DFT results

Task: estimate the GGA-PBEsol result for trigonal sodium indium sulfide NaInS2 in P-3m1, no. 164.
Answer: harmonic mean of the directional hole effective masses 0.683 mₑ, G_Hill 27.22 GPa, isotropic Young's modulus in the Voigt–Reuss–Hill (VRH) scheme 69.35 GPa, elastic stiffness coefficient c11 105.2 GPa and elastic stiffness coefficient c12 41.19 GPa

Q: What does WC give for tetragonal Pt-Zn-Al compound Pt4Zn3Al in I4/mmm, no. 139?
A: The average volume per atom is 14.1 Å³ per atom.

Task: estimate the optB86b-vdW result for Pd (+1.5% equibiaxial strain in (111)).
Answer: resistivity–mean free path product in the basal plane 4.635 10⁻¹⁶ Ω m², product of resistivity and electron mean free path along the c direction 3.607 10⁻¹⁶ Ω m², total energy per atom referenced to zero strain 5.435 meV/atom and average in-plane stress (tensile positive) 3.838 GPa

Q: What does DFT-LDA give for orthorhombic barium indium aluminum oxide Ba2InAlO5 in Imma, no. 74?
A: The calculated smallest valence-to-conduction band gap at the same k-point is 1.750 eV.

Task: estimate the HSE result for rhombohedral ordered Ba0.8Ca0.2Te in R-3m, no. 166 (with the lattice vectors of Ba4SrTe5).
Answer: calculated band-gap energy 2.31 eV

Task: estimate the MS-PBEl result for hexagonal Ti4C2SbAs in P-6m2, no. 187 (with the lattice vectors of Sc4C2SbAs).
Answer: density of electronic states g(E) within roughly 0.2 eV on either side of the Fermi level 0.566 states/eV per atom

Task: estimate the M11-L result for rhombohedral ordered K0.5Na0.5NbO3 in R3m, no. 160.
Answer: calculated smallest valence-to-conduction band gap at the same k-point 2.727 eV

Task: estimate the PET-OMat-S (machine-learned potential) result for MnGe in P6/mmm.
Answer: lowest zone-center optical phonon frequency (negative if imaginary) 141.7 cm⁻¹

Task: estimate the SevenNet-l3i5 (machine-learned potential) result for tetragonal Al2GeS in I-42d, no. 122 (remark: without LO-TO splitting).
Answer: maximum zone-center phonon frequency (no LO-TO splitting) 322 cm⁻¹

Q: What does r²SCAN give for trigonal radium cadmium arsenide RaCd2As2 in P-3m1, no. 164?
A: The electron effective mass m* is 0.05 mₑ.

Q: What does TM give for tetragonal Na2MgGeTe4 in I-42m, no. 121?
A: The formation energy from the elements is -0.64 eV/atom.

Task: estimate the GW (G₀W₀@PBEsol) result for Cs4Cu4Te3Se in Cm.
Answer: calculated band-gap energy 2.44 eV

Q: What does DFT-LDA give for NaBiSe2 in R3m?
A: The harmonic mean of the directional hole effective masses is 0.751 mₑ.

Q: What does MACE-MPA-0 (machine-learned potential) give for Hf2CSb in P63/mmc?
A: The elastic stiffness coefficient c44 is 105.8 GPa, the Hill-averaged Poisson ratio is 0.290, the longitudinal wave speed cL in a polycrystal is 4.952 km/s, the transverse elastic wave velocity in the polycrystal is 2.694 km/s and the Debye temperature from elastic constants is 345.7 K.

In the lab, unstrained Pt (Fm-3m) shows an electron–phonon coupling constant of 0.6 (empirical, from tunnelling, Tc and specific heat).
Task: estimate the GGA-PBEsol result for Pt (biaxially strained by +1% in the (110) plane, cell otherwise fixed).
Answer: EPC constant λ 0.570 and electron mean free path (EMFP) at 300 K 5.423 nm

Task: estimate the HSE result for monoclinic ordered In0.25Al0.75Sb0.25As0.75 in Pm, no. 6.
Answer: average volume per atom 25.8 Å³ per atom

Q: What does PET-OMat-S+D3(BJ) (machine-learned potential) give for monoclinic MgB2SeS3 in Cm, no. 8 (+0.75% equibiaxial strain in (100)) (remark: without LO-TO splitting)?
A: The maximum zone-center phonon frequency (no LO-TO splitting) is 762 cm⁻¹.

Q: What does r²SCAN+D3(BJ) give for zinc blende MgSe (-1.5% equibiaxial strain in (001))?
A: The static k value is 6.5.

Q: What does EAM (force field) give for Ag8Al in I4/mmm?
A: The G_Hill is 29.80 GPa, the isotropic Young's modulus in the Voigt–Reuss–Hill (VRH) scheme is 81.32 GPa, the elastic stiffness coefficient c11 is 151.3 GPa, the elastic stiffness coefficient c12 is 60.06 GPa, the elastic stiffness coefficient c13 is 88.76 GPa and the elastic stiffness coefficient c33 is 121.5 GPa.

Q: What does HSE06+D3 give for trigonal Sn3S2Se4 in P-3m1, no. 164 (+1.5% equibiaxial strain in (0001))?
A: The unit-cell parameter a is 3.815 Å, the c-axis length is 18.58 Å, the ρ is 5.221 g/cm^3, the average nearest-neighbour interatomic distance is 2.658 Å, the minimum first-shell distance around S is 2.608 Å and the d_max from S to its first coordination shell is 2.608 Å.

In experiments on ScTe (P63/mmc), the volume is 24.71 Å³/atom (293 K, diffraction).
Q: What does r²SCAN give for hexagonal scandium telluride ScTe in P6_3/mmc, no. 194?
A: The average volume per atom is 25.4 Å³ per atom.

Q: What does DFT-LDA give for WMoAl2 in Pmmm?
A: The average volume per atom is 14.7 Å³ per atom.

Q: What does GGA-PBEsol give for orthorhombic ordered In0.8Ga0.2As0.2Sb0.8 in Imm2, no. 44?
A: The Debye temperature from elastic constants is 209.7 K.

Task: estimate the r²SCAN result for titanite-type CaGe2O5 in C2/c (-1% biaxial strain in the (001) plane) (remark: without LO-TO splitting).
Answer: maximum zone-center phonon frequency (no LO-TO splitting) 885 cm⁻¹